First-principles data

Crystal, Symmetry, Case, Method, Remark, Result, expt.
FeC6Ge2N6, "P-3, no. 147", -, HSE06, doubtful: the cell's symmetry or starting geometry may have kept it from a lower structure, theoretical min. direct gap 5.372 eV, -
Ba3Te2O9, "R-3m, no. 166", -, evGW@r2SCAN, -, theoretical min. direct gap 2.315 eV, -
BiNS2F6, "Cmmm, no. 65", sheared by +1.5% between the [100] and [010] axes, HSE06+D3, -, theoretical min. direct gap 3.067 eV; strain energy 0.063 meV/atom; shear stress component 0.056 GPa, -
C10H11NTe, P-1, at 4 GPa, HSE06+D3(BJ), -, theoretical min. direct gap 3.436 eV, -
RbCN, "R3m, no. 160", -, HSE06, -, theoretical min. direct gap 7.274 eV; harmonic average of the effective mass of holes over crystal directions 2.682 m_e, -
CaNaSbCl6, "P312, no. 149", -, B3PW91, -, theoretical min. direct gap 4.655 eV, -
PtLa4O8, "Cmmm, no. 65", at a pressure of 3 GPa, HSE06, -, theoretical min. direct gap 3.525 eV, -
Ti2ZrBa3O9, "Amm2, no. 38", -, evGW0@r2SCAN, -, theoretical min. direct gap 3.990 eV, -
Cd5MgS5Se, "P3m1, no. 156", -, HSEsol, -, theoretical min. direct gap 1.744 eV; harmonic average of the effective mass of holes over crystal directions 0.456 m_e, -
HfS2Br2, "C2/m, no. 12", "(001) biaxial strain, ε = +4.5%", LDA, -, theoretical min. direct gap 1.439 eV, -
C7H9NO2Se, "P1, no. 1", -1.2% strain applied along the [001] axis, HSEsol, -, theoretical min. direct gap 5.155 eV, -
AlWO4, "C2/m, no. 12", "(100) biaxial strain, ε = +3%", HSE06, -, theoretical min. direct gap 2.329 eV; strain energy 23.39 meV/atom; half-trace of the in-plane stress tensor (compression negative) 12.68 GPa, -
C13H12N2O2, "P-1, no. 2", at a pressure of 1 GPa, DSH, -, theoretical min. direct gap 5.160 eV, -
ilmenite-type ZnSnO3, R-3, +0.5% uniaxial strain along [0001], PBEsol, -, theoretical min. direct gap 1.459 eV, "unstrained ZnSnO3 (R-3): band gap = 3.7 eV (powder, optical absorption)"
C8H10ClN3O, "P-1, no. 2", -, DD-RSH-CAM, -, theoretical min. direct gap 5.367 eV, -
BaSiP2O8, "C2/m, no. 12", "(001) biaxial strain, ε = -0.8%", HSE06, -, theoretical min. direct gap 7.503 eV; strain energy 1.708 meV/atom; half-trace of the in-plane stress tensor (compression negative) -2.248 GPa, -